Calculated properties

r2SCAN meta-GGA run on MoMn3Pd12 in P4/mmm finished: N(E) within ~0.4 eV of EF = 0.707 states/eV per atom, spin polarization near the Fermi level = -0.96 %, largest on-site spin moment = 4.188 μB
HSE06 hybrid DFT run on Rb2GeBr2I2 in I4/mmm, -1% biaxial strain in the (001) plane finished: lattice parameter along the a axis = 5.480 Å, unit cell dimension c = 18.58 Å, D_calc = 3.911 g cm⁻³, mean nearest-neighbor separation = 3.099 Å, shortest Ge–neighbor distance in the first coordination shell = 2.740 Å, longest Ge–neighbour distance in the first coordination sphere = 3.022 Å
DFT (PBEsol) run on CuMoO4 in Cmcm finished: V/N = 13 A^3/atom [expt.: CuMoO4 (P-1): volume = 12.68 Å³/atom (diffraction)]
HSE06 hybrid DFT run on Cd4IrAuIn2 in P-6m2 finished: formation energy = -0.2 eV/atom